Calculated properties

- beta-lithium gallate, using the r²SCAN-relaxed structure: G₀W₀@HSE06 theoretical band gap 6.69 eV [experiment: band gap 5.2 eV]
- Mn3O8Ta2 (I41/a, #88), geometry: r2SCAN+U: PBEsol-1/2 theoretical band gap 2.79 eV
- galena (lead(II) sulfide): revPBE+D3 theoretical band gap 0.40 eV [experiment: band gap 0.42 eV (NaCl type)]
- B1 potassium hydride: r²SCANh theoretical band gap 4.51 eV
- Cu2ZnGeSe4 (I-4): B3LYP theoretical band gap 1.17 eV [experiment: band gap 1.38 eV (powder, diffuse reflectance)]
- CsLu7Se11 (Cmce, #64), lattice parameters and atomic positions from r2SCAN+rVV10: G₀W₀@r²SCAN, plus r²SCAN's shift by spin-orbit coupling theoretical band gap 2.70 eV
- strontium digermanide (SrGe2) (P-3m1, #164): revTPSS theoretical band gap 0.00 eV
- Ag2RbS4Sb (P3221, #154): RPBE (remark: it relaxed far from the starting structure) theoretical band gap 1.03 eV
- FeGe3K2Se8 (P21, #4): r²SCAN0 theoretical band gap 3.31 eV [experiment: band gap 1.95 eV (monoclinic)]
- hexagonal perovskite Ba5Nb4O15: HSEsol theoretical band gap 4.22 eV [experiment: band gap 3.59 eV (powder, UV-vis diffuse reflectance)]
- sodium ditungstate (Na2W2O7) (Cmce, #64): HSE06, corrected for spin-orbit coupling theoretical band gap 5.38 eV
- chalcopyrite CdSiAs2 (I-42d): rVV10 theoretical band gap 0.12 eV [experiment: band gap 1.55 eV]